{"compound": "Zr2Se (zirconium selenide)", "space_group": "P63/mmc, No. 194", "method": "r²SCAN+D4", "atomic volume [Å3/atom]": 21.8, "measured": "Zr2Se (Pnnm): volume = 19.91 Å³/atom (diffraction)"}
{"compound": "BeSbBr4", "space_group": "P-42c", "method": "r²SCAN+rVV10", "atomic volume [Å3/atom]": 29.2}
{"compound": "PaNiTl intermetallic", "space_group": "F-43m, No. 216", "method": "r²SCAN", "atomic volume [Å3/atom]": 22.0}
{"compound": "RhSn intermetallic", "space_group": "P213, No. 198", "method": "r²SCAN", "atomic volume [Å3/atom]": 17.1, "measured": "volume = 16.90 Å³/atom (diffraction)"}
{"compound": "W3NiP4 (tungsten nickel phosphide)", "space_group": "R3m, No. 160", "system": "non-spin-polarized", "method": "r²SCAN", "atomic volume [Å3/atom]": 14.1}
{"compound": "Pb2InSbO6", "space_group": "R3, No. 146", "method": "HSE06", "atomic volume [Å3/atom]": 13.8}
{"compound": "diberyllium boride", "space_group": "P4/nmm, No. 129", "method": "r²SCAN", "atomic volume [Å3/atom]": 7.5, "measured": "Be2B (Fm-3m): volume = 8.49 Å³/atom (diffraction)"}
{"compound": "KPd2Si2 (potassium palladium silicide)", "space_group": "I4/mmm, No. 139", "method": "r²SCAN", "atomic volume [Å3/atom]": 18.8}
{"compound": "CsLaS2", "space_group": "R-3m", "method": "r²SCAN+rVV10", "atomic volume [Å3/atom]": 32.3}
{"compound": "Ti2TcB4", "space_group": "Imm2", "method": "r²SCAN", "atomic volume [Å3/atom]": 9.3}
{"compound": "TiMoN2", "space_group": "P63/mmc", "method": "r²SCAN", "atomic volume [Å3/atom]": 9.7}
{"compound": "BaSrMg2Rh intermetallic", "space_group": "Pmmn, No. 59", "method": "r²SCAN", "atomic volume [Å3/atom]": 33.5}
{"compound": "Y2MgAu2", "space_group": "P4/mbm", "method": "PBE", "atomic volume [Å3/atom]": 24.0}
{"compound": "CaMg2Pt intermetallic", "space_group": "Cmcm, No. 63", "method": "r²SCAN", "atomic volume [Å3/atom]": 22.7}
{"compound": "Mg2Ni2Ga3Al", "space_group": "Cm", "method": "r²SCAN", "atomic volume [Å3/atom]": 15.3}
{"compound": "Ti5CuSb2 (titanium copper antimonide)", "space_group": "I4/mcm, No. 140", "method": "r²SCAN", "atomic volume [Å3/atom]": 17.4}